Simulation summary

Al1 La2 Rh3 in R$\bar{3}$m, no. 166 | DFT (PBEsol) | B$_{0}$: 125 GPa
GeP2O6F2 in P-3, on the lattice of SnP2O6F2 | optPBE-vdW | calculated direct band gap: 4.869 eV
Ge1 In1 Sb1 in R3m, no. 160 | SOGGA | volume: 24.9 Å^3/atom
Cs6BiSbSe6 in R3m | DFT (PBEsol) | lowest zone-centre optic mode frequency (negative when imaginary): 19.24 1/cm | strong-absorption onset (α = 10 μm⁻¹): 2.414 eV | R(589 nm): 23.73 % | 589 nm refractive index: 2.894 | 589 nm extinction coefficient: 0.122 | 193 nm refractive index: 1.489
Ba1 Bi4 O8 Sr1 in Cm, no. 8 | r2SCAN+D3(BJ) | volume: 18.5 Å^3/atom
At1 Cl3 Si1 in Pmn2$_{1}$, no. 31 | PET-MAD-S 1.6+D3(BJ) (machine-learned potential) | B$_{0}$: 6 GPa
Hf1 S1 Se5 V2 in P3m1, no. 156 | rev-vdW-DF2 | magnetic moment per atom: 0.22 μ_B/atom
Cs1 I1 O3 in R3m, no. 160, -0.8% (0001) biaxial strain | DFT (PBEsol) | volume: 19.4 Å^3/atom; vs measured: unstrained Cs1 I1 O3 (R3m): volume 20.37 Å³/atom (296 K, diffraction)
Ca2 Ge1 O6 Sn1 in I4/m, no. 87 | GW (G0W0@PBEsol) | calculated direct band gap: 3.988 eV | median photon energy of the optical transitions: 10.84 eV
Al4 Co5 Ni1 Ti2 in I4/mmm, no. 139, uniaxial strain ε = +1% along [001] | SevenNet-0 (machine-learned potential) | E(ε) − E(0): 0.413 meV per atom | axial stress under uniaxial loading (tensile positive): 1.048 GPa
1T-PtTe$_{2}$, +1% (0001) biaxial strain | hybrid DFT (HSE06) | calculated E$_{g}$: 0.00 eV; vs measured: PtTe2 (1T monolayer, P-3m1): band gap 0.51 eV (monolayer, film, scanning tunneling spectroscopy)
Ni3GeTe2 in P63/mmc | r2SCAN+rVV10 | ΔH$_{f}$: -0.27 eV per atom
Pb1 Te2 Zn1 in R$\bar{3}$m, no. 166 | AM05 (remark: doubtful: it includes the strain energy of another functional's geometry) | ΔH$_{f}$: -0.22 eV per atom
Co3 Ir1 Ta1 Ti1 in R3m, no. 160 | DFT (r2SCAN) | ρ: 12.27 g/cc | mean nearest-neighbour distance: 2.506 Å | cell length a: 4.677 Å | unit-cell parameter c: 12.81 Å | average Ir-site bond length (6 nearest neighbors): 2.527 Å
Cd1 Se3 Te2 Zn4 in Cm, no. 8, +0.8% (001) biaxial strain | DFT (PBEsol) (remark: doubtful) | hole effective mass (harmonic mean over directions): 0.188 mₑ
MgTa2O6 in C2/m | DFT (PBEsol) (remark: without LO-TO splitting) | highest-frequency Γ mode without LO–TO splitting: 853 1/cm
Au1 Zn5 in F$\bar{4}$3m, no. 216 | PET-MAD-S 1.6 (machine-learned potential) | elastic Debye temperature θ$_{D}$: 218.2 K
Co1 Ir1 Lu2 in P4/mmm, no. 123, at the lattice parameters of Sc$_{2}$IrCo | PBEsol+DMFT | largest screened d-shell local moment in the paramagnetic phase: 0.306 μ_B | maximum instantaneous local moment of a d shell: 1.428 μ_B | quasi-particle mass in units of the bare band mass: 1.480
Se2 W1 in P$\bar{6}$m2, no. 187, +3% (0001) biaxial strain | rev-vdW-DF2 | average electron effective mass: 0.47 mₑ
C$_{10}$H$_{8}$Br$_{2}$F$_{2}$N$_{2}$Pd in P$\bar{1}$, no. 2 | hybrid DFT (HSE06) (remark: doubtful) | average electron effective mass: 1.88 mₑ
Pt4NiCd in P4/mmm | PBEsol+DMFT | largest screened d-shell local moment in the paramagnetic phase: 0.392 μ_B | maximum instantaneous local moment of a d shell: 1.068 μ_B | quasi-particle mass in units of the bare band mass: 1.360
As2 Ba3 S8 in P$\bar{3}$m1, no. 164, +1.5% (0001) biaxial strain | DFT (r2SCAN) | median photon energy of the optical transitions: 6.512 eV | E(ε) − E(0): 2.539 meV per atom | mean in-plane stress (negative in compression): 1.056 GPa
B2 Co1 Fe1 in Imma, no. 74 | MACE-MPA-0 (machine-learned potential) | lowest zone-centre optic mode frequency (negative when imaginary): 170.7 1/cm
Nb4PbC2 in R-3m | PET-MAD-S 1.6 (machine-learned potential) (remark: doubtful: the cell is unstable against strain in DFT) | polycrystalline shear modulus in the Voigt-Reuss-Hill approximation: 61.93 GPa | E$_{VRH}$: 164.2 GPa | elastic stiffness constant C$_{11}$: 266.5 GPa | elastic stiffness constant C$_{12}$: 96.11 GPa | elastic stiffness constant C$_{13}$: 111.3 GPa | elastic stiffness constant C$_{33}$: 245.7 GPa
LiKSO4 in I-4 | DFT (PBEsol) (remark: doubtful) | hole effective mass (harmonic mean over directions): 7.516 mₑ
C8H10N2O6 in P1, +1.2% uniaxial strain along [100] | r2SCAN+D3(BJ) | E(ε) − E(0): 0.102 meV per atom | axial stress under uniaxial loading (tensile positive): 0.126 GPa
Cr3 Ge2 V3 in R32, no. 155, -0.8% (0001) biaxial strain | DFT (PBEsol) | average DOS within approximately ±0.2 eV of the Fermi level: 0.476 states/eV per atom | E(ε) − E(0): 2.123 meV per atom | mean in-plane stress (negative in compression): -3.541 GPa
P1 Pt5 Ti1 in P4/mmm, no. 123, +2% (001) biaxial strain | DFT (PBEsol) | calculated E$_{g}$: 0.00 eV
Ba1 O12 Sr3 Zr4 in P$\bar{4}$2m, no. 111, +0.5% (001) biaxial strain | hybrid DFT (HSE06) | calculated direct band gap: 5.124 eV
Be1 Se4 Zn3 in P$\bar{4}$3m, no. 215, uniaxial strain ε = -3% along [001] | DFT (r2SCAN) | volume: 21.1 Å^3/atom
As2 Ca2 Se1 Sr2 in I4/mmm, no. 139, pressurized to 1 GPa | hybrid DFT (HSE06) | volume: 31.4 Å^3/atom
Ge2 Ir1 Ni1 in P2$_{1}$/c, no. 14, -2.25% (001) biaxial strain | DFT (PBEsol) | average DOS within approximately ±0.4 eV of the Fermi level: 0.332 states/eV per atom | E(ε) − E(0): 11.05 meV per atom | mean in-plane stress (negative in compression): -5.454 GPa